BNi2 (I4/mcm) by r2SCAN+D4 => E_form -0.31 eV atom⁻¹ [experimental value: formation enthalpy = -63.8 kJ/mol (tetragonal, 298 K)]
HoRh2 (Fd-3m) by B3LYP => unit cell dimension a 7.547 angstrom [experimental value: a = 7.426 Å (C15 Cu2Mg type)]
columbite MnNb2O6 by B3LYP => unit cell dimension a 14.518 angstrom, b-axis lattice constant 5.856 angstrom, cell length c 5.117 angstrom [experimental value: a = 14.424, b = 5.761, c = 5.084 Å (diffraction, on the paper's own axes)]
demicheleite-(Cl) (BiClS) (Pnma), at the r2SCAN+rVV10 geometry by B3LYP (remark: it relaxed far from the starting structure) => computed direct band gap 3.06 eV [experimental value: band gap = 1.89 eV (experimental value quoted from Springer Materials)]
KO10V4 (Cmcm) by BLYP (remark: it relaxed far from the starting structure) => E_form -2.50 eV atom⁻¹
CsI3Sn (Pnma) by PBE+D3 (remark: it relaxed far from the starting structure) => computed direct band gap 0.72 eV
rock-salt CoO (Fm-3m) by MS2 (remark: the mean of the levels into which its lower symmetry splits it; the same as its TO mode, since it is a metal in this method) => long-wavelength LO phonon frequency ωLO 339 cm^-1 [experimental value: zone-centre LO phonon = 520 cm⁻¹ (rock-salt, neutron scattering)]
FeI2 (P-3m1) by HSEsol (remark: in its own antiferromagnetic order) => total magnetic moment per atom 0.00 μB/atom
Ir3Ge7-type Mo3Sb7 by B3LYP => mean atomic volume 23.0 Å³/atom
orthorhombic CaO3Zr by BLYP => bulk modulus K 144 GPa [experimental value: bulk modulus = 154 GPa]
Ru3Sn7 (Im-3m) by revPBE => mean atomic volume 21.6 Å³/atom [experimental value: volume = 20.46 Å³/atom (293 K, diffraction)]
2H-Se2W by HSE06 => unit cell dimension a 3.287 angstrom, cell length c 14.730 angstrom [experimental value: a = 3.286 Å (2H)]
orthorhombic PtSi (Pnma) by rev-vdW-DF2 => E_form -0.65 eV atom⁻¹ [experimental value: formation enthalpy = -120 kJ/mol, or -0.62 eV/atom (298.15 K)]
BaFe2Se3 (Pnma) by revPBE (remark: in its own antiferromagnetic order) => total magnetic moment per atom 0.00 μB/atom
zinc-blende GaP (F-43m) by PBE+D3 => static εr 12.4 [experimental value: static permittivity = 11.1 (zincblende, 298 K)]
2D layered perovskite Cs3I9Sb2 by r2SCAN, corrected for spin-orbit coupling => computed direct band gap 1.52 eV
bcc V by HSE06+D3 => unit cell dimension a 2.923 angstrom [experimental value: a = 3.03 Å (bcc)]
γ-Ge3N4, single point on the r2SCAN geometry by HSE06 => computed direct band gap 3.49 eV
L12 IrMn3 by AM05 => spin magnetic moment of Mn 2.22 μB [experimental value: ordered moment = 2.6 μB (L12 (AuCu3 type), for Mn)]
YbAgGe (P-62m) by MS2 => total magnetic moment per atom 0.05 μB/atom
SiI4 (Pa-3) by HSEsol => mean atomic volume 44.0 Å³/atom [experimental value: volume = 42.98 Å³/atom (diffraction)]
alpha-Sn by optB86b-vdW => unit cell dimension a 6.588 angstrom [experimental value: a = 6.49 Å (grey, 293 K)]
marcasite-type OsP2, single point on the r2SCAN geometry by LC-ωPBE => computed direct band gap 6.00 eV
åkermanite (Ca2MgO7Si2) by optB86b-vdW => E_form -3.13 eV atom⁻¹ [experimental value: formation enthalpy = -926.2 kcal/mol, or -3.347 eV/atom (akermanite, 298 K)]